1. BeHgZn₂Te₄ (I4̄), In atom occupying a Zn lattice site (site 2 of 2), 1 of 10 replaced: r2SCAN meta-GGA a-axis length 6.145 Å, cell parameter along the c axis 12.30 Å, mean dopant–neighbour distance over the 4 closest atoms 2.860 Å, relative change in volume per atom 2.046 %
2. FeNiGa₆ (Pmn2₁): DFT (PBEsol) mean bond length at the Fe site for 9-fold coordination 2.419 Å
3. Sr2Mn2OSe2F2 (I4/mmm), As substituting for Se, 1 in 8: r2SCAN+rVV10 (remark: doubtful) total spin magnetic moment of the cell 0.000 Bohr magnetons, max. atomic spin moment ms 4.060 Bohr magnetons
4. InGa4As2Sb3 (R3m), (11-20) surface, 4.3 Å film: DFT-LDA computed direct gap Eg,dir 1.423 eV
5. Pb₃Sn₃SeTe₅(110) surface (P2/m), slab thickness = 11.6 Å: MS2 E_vac − E_VBM 4.4 eV
6. VRu₃ (P6₃/mmc): r2SCAN meta-GGA computed bandgap energy 0.0 eV
7. benitoite-type BaSi₄O₉: SevenNet-l3i5 (machine-learned potential) enthalpy of formation -2.8 eV/atom
8. Ru₅Ni(101̄0) surface (R32), slab thickness = 4.0 Å: DFT (PBEsol) γ_surf 3.4 J m-2
9. CoNi₂Cu₂Al₅ (P4mm), Zn atom occupying a Cu lattice site (next to 8 Al, 5 Cu and 1 Ni), 1 of 8 replaced: MACE-MPA-0 (machine-learned potential) energy of substitution 0.8 eV
10. MoCo2Al (P4/mmm), (110) surface, 7.6 Å film: MS1 vacuum work function 4.6 eV
11. As (arsenic) (P3̄m1): r2SCAN+D4 average volume per atom 25 Å3/atom [measured: As (R-3m): volume = 21.33 Å³/atom (78 K, diffraction)]
12. Nb2C (P-3m1), Al substituting for Nb, 1 in 18: PBEsol+DMFT largest long-lived d-shell local moment in the paramagnetic state 0.104 Bohr magnetons, largest instantaneous d-shell magnetic moment 1.684 Bohr magnetons
13. In₂CuMnS₄ (I4̄2m), Tl atom occupying an In lattice site, 1 of 8 replaced: r2SCAN meta-GGA (remark: doubtful: the cells may differ in a second way, such as a distortion that only some of them made, so their differences needn't come from the stated change) electronic DOS in a window of about ±0.4 eV centered on the Fermi energy 0.196 states/eV per atom, electron spin polarization in an energy window around EF -30.21 %, total spin magnetic moment of the cell 19.05 Bohr magnetons
14. NaSr₃PbB₃N₆ (R3̄m): PET-OMAD-S (machine-learned potential) Debye temperature from elastic constants 407.4 K
15. Pt3S4 (Pm-3n): SevenNet-l3i5 (machine-learned potential) enthalpy of formation -0.2 eV/atom
16. ilmenite-type ZnSiO3 (R-3), W substituting for Si, 1 in 8: r2SCAN meta-GGA computed widest DOS gap near the Fermi level EF 2.917 eV
17. FePd₃Cu(001) surface (Cmcm), slab thickness = 7.7 Å: r2SCAN+rVV10 (remark: doubtful: it includes the strain energy of another functional's geometry) γ_surf 2.2 J m-2
18. 1T-tin diselenide, Na atom occupying a Sn lattice site, 1 of 9 replaced: r2SCAN+D3(BJ) computed widest DOS gap near the Fermi level EF 0.672 eV, computed HOMO-LUMO energy gap ΔEHL 0.000 eV [measured: undoped SnSe2 (CdI2 type (C6), P-3m1): band gap = 1.0 eV (indirect)]
19. Cd₂HgO₃(010) surface (Imm2), slab thickness = 10.8 Å: HISS+SOC E_vac − E_VBM 6.8 eV
20. VIr₂Zn(110) surface (P4/mmm), slab thickness = 5.9 Å: PET-OMAD-S (machine-learned potential) γ_surf 2.7 J m-2
21. ScTe₃ (Cmcm), atomically thin sheet, 2 monolayers: TASK (remark: doubtful) vacuum work function 4.5 eV
22. CaCuSb (P6₃/mmc): HLE17 (remark: doubtful: the gap is so narrow that the bands may be crossed or inverted) computed bandgap energy 0.1 eV
23. Ba₂ZnAl (R3m): DFT (PBEsol) Debye temperature from elastic constants 107.8 K
24. La₃Cu (Pnma), Sr atom occupying a La lattice site (15-fold site), 1 of 24 replaced: r2SCAN meta-GGA electronic DOS in a window of about ±0.4 eV centered on the Fermi energy 1.183 states/eV per atom